Crystal; Symmetry; System; Functional; Remark; Result; experimental value
LuF₃; P3̄m1, #164; -; LDA; without LO-TO splitting; highest zone-center phonon frequency 461 cm⁻¹; LuF3 (Pnma): highest zone-centre phonon 528 cm⁻¹ (295 K, polarized Raman)
hexagonal InGaO3; P63/mmc; -; r2SCAN; -; "shear modulus (Hill average) 82.96 GPa; Young's modulus (Hill average) 218.3 GPa; Poisson's ratio (Hill average) 0.316; longitudinal speed of sound in a polycrystal 6.777 km/s; transverse speed of sound in a polycrystal 3.516 km/s; elastic Debye temperature 518.9 K"; -
thortveitite-type In₂Ge₂O₇; -; -; PW91; -; computed smallest direct gap 1.773 eV; band gap 4.43 eV
ordered SnW₀.₅Mo₀.₅S₄; Pmm2, #25; -4.5% biaxial (100) strain at constant perpendicular cell length; r2SCAN+rVV10; -; density of states within about 0.4 eV of the Fermi level 0.301 states/eV per atom; -
ordered W₀.₅Mo₀.₅Te₂; P6̄m2, #187; (0001) plane strained biaxially by +3%; HSE06@PBE; -; computed smallest direct gap 1.221 eV; -
InGaScAlS₆; R3, #146; -; PBEsol; -; "density 3.854 g/cm³; mean distance to the nearest neighbour 2.432 Å; lattice constant a 6.292 Å; lattice constant c 16.92 Å; mean distance from the S site to its 4 nearest neighbours 2.518 Å"; -
zinc-blende ZnS; F-43m; +1.2% shear strain between [001] and [110]; PBEsol; -; static dielectric constant 9.0; unstrained ZnS (F-43m): static permittivity 8.9 (300 K, oscillator fit to infrared reflectivity)
PbCdTe₂; R3m, #160; -; PBE; -; volume 41.8 Å³ per atom; -
K₂MgO₂; Immm, #71; -; PBEsol; -; lowest optical phonon at the zone centre (negative if imaginary) 82.27 cm⁻¹; -
HfZrN; Cmmm, #65; uniaxial [010] strain of +1%; r2SCAN; -; "lattice constant a 7.510 Å; lattice constant b 7.744 Å; lattice constant c 3.269 Å; density 9.914 g/cm³; mean distance to the nearest neighbour 2.244 Å; shortest distance from N to its first shell of neighbours 2.226 Å"; -
CsCl-type CoGa; -; -; PBEsol; -; "density 9.330 g/cm³; mean distance to the nearest neighbour 2.459 Å; lattice constant a 2.840 Å; mean distance from the Ga site to its 8 nearest neighbours 2.459 Å"; a = 2.875 Å (B2)
TiMo₃Ge₈; Pm, #6; -; AM05; -; density of states within about 0.4 eV of the Fermi level 0.365 states/eV per atom; -
LiHTa₂O₆; R3, #146; P = 5 GPa; PBE; -; computed smallest direct gap 3.699 eV; -
BeO; F4̄3m, #216; -; PET-OMAD-S (machine-learned potential); -; volume 6.9 Å³ per atom; BeO (P63mc): volume 6.90 Å³/atom (diffraction)
ordered Hf₀.₅Zr₀.₅O₂; Pc, #7; P = 8 GPa; PBEsol; doubtful; mean electron effective mass 1.56 electron masses; -
GeVCSn; R3m; at 4 GPa; rev-vdW-DF2; -; mean Fermi velocity 5.140 10⁵ m/s; -